According to DFT (PBEsol), CaIrIn (space group Pnma) has a minimum optical phonon frequency ω_min at the Γ point (imaginary modes negative) of 53.88 cm⁻¹. At the RPA@r²SCAN level, Se3Ti2 (space group R-3m, no. 166) shows a formation energy per atom of -1.17 eV per atom. At the MACE-MPA-0+D3(BJ) (machine-learned potential) level, S2Si (space group I4/mcm, no. 140) shows an atomic volume of 25.1 Å³ per atom. When S2Si (I-42d) is measured, the volume is 21.34 Å³/atom (diffraction). At the DFT (PBEsol) level, C15 Zn2Zr (space group Fd-3m, no. 227) shows a formation energy per atom of -0.31 eV per atom. Experiment gives it a formation enthalpy of -148 kJ/mol, or -0.512 eV/atom (298 K). According to PET-OMAD-S+D3(BJ) (machine-learned potential), AgSbS16F6 (space group C2/c) (at 2 GPa) has an atomic volume of 18.0 Å³ per atom. As measured, AgSbS16F6 (C2/c) at ambient pressure has a volume of 21.92 Å³/atom (diffraction). At the HSE06+D3(BJ) level, C14H14N4O6 (space group P-1, no. 2) (at 4.5 GPa) shows a calculated min. direct gap of 3.563 eV. According to DFT-LDA, CaPt2SiZn (space group P4/nmm, no. 129) has a N(E) within ~0.2 eV of E_F of 0.453 states/eV per atom. At the r²SCAN+rVV10 level, C2GeSi (space group R3m) (-1% biaxial strain in the (0001) plane) shows a N(E) within ~0.2 eV of E_F of 0.205 states/eV per atom, a strain energy of 3.279 meV atom⁻¹ and an average in-plane stress (tensile positive) of -4.400 GPa.